Calculated properties

- orthorhombic Ir₃Rh₂Sr₂B₄ in F222: PBEsol with the coupling to phonons γ 19.83 mJ/(mol K²)
- rhombohedral Zn₂Li₂KSi₂ in R3̄m: r2SCAN ΔHf -0.18 eV atom⁻¹
- galena (PbS) in Fm-3m: r2SCAN V/N 26.7 A^3/atom; vs experiment: volume 25.86 Å³/atom (120 K, diffraction)
- orthorhombic K₂Se₃ in Cmc2₁: r2SCAN εs 8.5